[HSE06+D3(BJ)] TaSn3S8 (space group No. 164), -1.5% biaxial strain in the (0001) plane: theoretical VBM–CBM gap = 0.00 eV
[DFT (r2SCAN)] Ru6Al5Pb (space group No. 65): theoretical VBM–CBM gap = 0.00 eV
[mBEEF] Al4NP2As (space group No. 25): theoretical VBM–CBM gap = 1.30 eV
[r²SCAN+D3(BJ)] Zr2NbReS8 (space group No. 44), +1.5% uniaxial strain along [001], other dimensions held: theoretical VBM–CBM gap = 0.00 eV
[HSE06+D3(BJ)] Ti3S4Te2 (space group No. 156), on the lattice of Hf3S4Te2: theoretical VBM–CBM gap = 0.00 eV
[AM05] IrCu2Al4 (space group Cmmm), at 6 GPa: theoretical VBM–CBM gap = 0.00 eV
[DFT-PBEsol] ordered AlP0.5As0.5 (space group No. 31): theoretical VBM–CBM gap = 1.53 eV
[hybrid DFT (HSE06)] FrCrS2 (space group R-3m), spins up-up-down-down: theoretical VBM–CBM gap = 2.19 eV
[hybrid DFT (HSE06)] Be2Zn2STe3 (space group No. 160), +1.12% shear strain between [11-20] and [0001]: theoretical VBM–CBM gap = 1.68 eV
[M06-SX] ZrNbSi2P2 (space group No. 99): theoretical VBM–CBM gap = 0.00 eV
[hybrid DFT (HSE06)] Ca2SnGeO6 (space group No. 87), on the lattice of Ca2TiGeO6: theoretical VBM–CBM gap = 4.72 eV
[HISS] HfZrB4 (space group P6/mmm): theoretical VBM–CBM gap = 0.00 eV
[hybrid DFT (HSE06)] InAl2NAs2 (space group No. 156): theoretical VBM–CBM gap = 0.00 eV
[DFT (r2SCAN)] In4SiS3 (space group No. 69): theoretical VBM–CBM gap = 0.00 eV
[DFT (LDA)] Sn3Pb3C4Ge2 (space group No. 25): theoretical VBM–CBM gap = 0.00 eV
[HSE06+D3(BJ)] C24H16F4I2N2 (space group No. 2), +1.2% uniaxial strain along [010]: theoretical VBM–CBM gap = 4.18 eV
[DD-RSH-CAM] Ca2HgO2Cl2 (space group No. 12): theoretical VBM–CBM gap = 6.21 eV
[DFT-PBEsol] Mn4Co8ZnIn3 (space group No. 221), +1% biaxial strain in the (110) plane: theoretical VBM–CBM gap = 0.00 eV
[DFT-PBEsol] La4Pt2Pd2As3P (space group No. 5), -2% biaxial strain in the (001) plane: theoretical VBM–CBM gap = 0.00 eV
[HSE12] MgV2O5 (space group Cmcm), +2.4% uniaxial strain along [001]: theoretical VBM–CBM gap = 4.25 eV
[hybrid DFT (HSE06)] ZrGeSiN4 (space group No. 74), +1% biaxial strain in the (001) plane, other dimensions held: theoretical VBM–CBM gap = 1.59 eV
[GW (G0W0 from PBE)] KCdCO3F (space group No. 187): theoretical VBM–CBM gap = 4.14 eV [measured: optical gap = 5.46 eV (powder, UV-vis diffuse reflectance)]
[LAK] SrTlO6I (space group No. 149), -3% uniaxial strain along [1-100]: theoretical VBM–CBM gap = 2.46 eV
[evGW0@r²SCAN] In3Al3Sb2As4 (space group No. 156): theoretical VBM–CBM gap = 1.05 eV